First-principles data

Compound & Space group & Case & Theory & Remark & Result & measured \\
\hline
V2AlO4 & Fd-3m & +6.75% shear strain between [110] and [001] & PBE & - & density of states within about 0.4 eV of the Fermi level 0.613 states/eV per atom; energy relative to the unstrained cell 9.938 meV/atom; shear stress 4.759 GPa & - \\
WCr₃O₈ & Cmmm & +1.6% biaxial strain in the (001) plane, other dimensions held & PBE & - & theoretical band gap 0.00 eV & - \\
WZrSi₂ & Pmc2₁ & - & SevenNet-0 (machine-learned potential) & - & formation energy -0.52 eV per atom & - \\
half-Heusler TmNiSb & - & - & r2SCAN & - & theoretical band gap 0.00 eV & band gap 0.26 eV (polycrystal, 97% dense, Arrhenius fit of the intrinsic resistivity above 750 K) \\
In2O & Pn-3m & - & SevenNet-l3i5 (machine-learned potential) & without LO-TO splitting & highest zone-center phonon frequency 234 cm⁻¹ & - \\
Hf₂NbSe₆ & Immm & - & PBEsol & - & density of states within about 0.2 eV of the Fermi level 0.795 states/eV per atom & - \\
SnPtS₂Se₂ & P2/m & - & rev-vdW-DF2 & - & hole mass (harmonic mean over directions) 0.251 m_e; shear modulus (Hill average) 25.44 GPa; Young's modulus (Hill average) 62.99 GPa & - \\
ordered MnGeSe₁.₅Te₀.₅ & Pm & -2.4% uniaxial strain along [100] & SCAN & - & density of states within about 0.2 eV of the Fermi level 0.081 states/eV per atom; spin polarisation near the Fermi level 37.91 %; largest spin moment on one atom 4.367 μB & - \\
OsNi₂Si & Fm-3m & - & r2SCAN & - & volume 11.7 Å³ per atom & - \\
SrGa₂As₂ & P2₁/c & -3% biaxial strain in the (001) plane, other dimensions held & TASK & - & mean electron effective mass 0.37 electron masses & - \\
Ge₃S₂Se & P-3m1 & - & PBE & - & formation energy -0.22 eV per atom & - \\
PbTi₂SnS₆ & P4/mmm & - & PBEsol & - & formation energy -0.77 eV per atom & - \\
WTi₂VS₈ & Cmm2 & - & r2SCAN+rVV10 & - & density of states within about 0.4 eV of the Fermi level 0.602 states/eV per atom & - \\
CuAgCr2Ti2S8 & Imm2 & +2% uniaxial strain along [100] & CHGNet 0.3.0 (machine-learned potential) & - & energy relative to the unstrained cell 1.530 meV/atom; uniaxial stress, positive in tension 1.266 GPa & - \\
ordered Ta₁.₅Nb₀.₅O₅ & Pm & -1.2% biaxial strain in the (010) plane & PBE & - & lattice constant a 3.822 Å; lattice constant b 3.893 Å; lattice constant c 12.99 Å; density 6.835 g/cm³; mean distance to the nearest neighbour 1.929 Å; shortest distance from Nb to its first shell of neighbours 1.876 Å & - \\
TaC & P63/mmc & at 3 GPa & PBE & - & volume 13.1 Å³ per atom & TaC (Fm-3m) at ambient pressure: volume 11.04 Å³/atom (diffraction) \\